First-principles data

Task: estimate the HSE06 result for SrZn2As2 (P-3m1, #164).
Answer: calculated band gap Eg 1.15 eV

Q: What does r2SCAN+rVV10 give for HfNTe (P4/nmm, #129)?
A: The formation energy is -1.23 eV/atom.

Task: estimate the r2SCAN result for BaSmMn2O5 (P4/mmm, #123).
Answer: formation energy -2.81 eV/atom

Q: What does PBE+D3 give for CNSeCl (Pnma, #62)?
A: The magnetic moment per atom is 0.00 μ_B/atom.

Task: estimate the PBE result for NaAuF6 (P42/mcm, #132) (spin-unpolarized).
Answer: calculated smallest direct band-gap energy Eg,dir 1.97 eV

As measured, CaMg3(CO3)4 (R32) has a volume of 10.20 Å³/atom (diffraction).
Q: What does r2SCAN give for CaMg3(CO3)4 (R32, #155)?
A: The volume per atom is 10.1 Å3/atom.

Experiment gives MoSe2 (P63/mmc) a density of 6.9 g/cm³ (2H).
Task: estimate the r2SCAN+D4 result for 2H-MoSe2.
Answer: density ρ 6.61 g/cm³ and E_compound − E_competing phases -232 meV atom⁻¹

Q: What does r2SCAN+U+rVV10 give for V6O5F2 (R-3m, #166)?
A: The density ρ is 5.21 g/cm³.

Q: What does HSE06 give for CsLu5Se8 (C2/m)?
A: The calculated band gap Eg is 2.37 eV.

Q: What does r2SCAN give for YbLuBeSi2 (Cmmm, #65)?
A: The magnetic moment per atom is 0.00 μ_B/atom.

Q: What does r2SCAN+U give for FeAlAs2O8 (Pmmm, #47)?
A: The density ρ is 5.30 g/cm³ and the E_compound − E_competing phases is 42 meV atom⁻¹.

Q: What does r2SCAN+rVV10 give for RaBaPb (Pm, #6)?
A: The density ρ is 6.84 g/cm³, the E_compound − E_competing phases is 28 meV atom⁻¹ and the atomization energy per atom is 3.00 eV/atom.

In experiments on BiOF (P4/nmm), the band gap is 3.64 eV. In experiments on BiOF (zavaritskite, P4/nmm), the density is 9.21 g/cm³ (calculated from X-ray cell).
Task: estimate the HSE06 result for BiOF (I4122, #98).
Answer: calculated smallest direct band-gap energy Eg,dir 4.75 eV, density ρ 3.65 g/cm³ and E_compound − E_competing phases 186 meV atom⁻¹

Q: What does PBE give for RbZn4Bi3 (R-3m, #166)?
A: The volume per atom is 30.8 Å3/atom.

Task: estimate the r2SCAN result for LiCr2F6 (P42/mnm, #136).
Answer: volume per atom 11.3 Å3/atom

Q: What does r2SCAN+U give for KMnMoF6 (Pmmm, #47)?
A: The density ρ is 3.47 g/cm³ and the E_compound − E_competing phases is 9 meV atom⁻¹.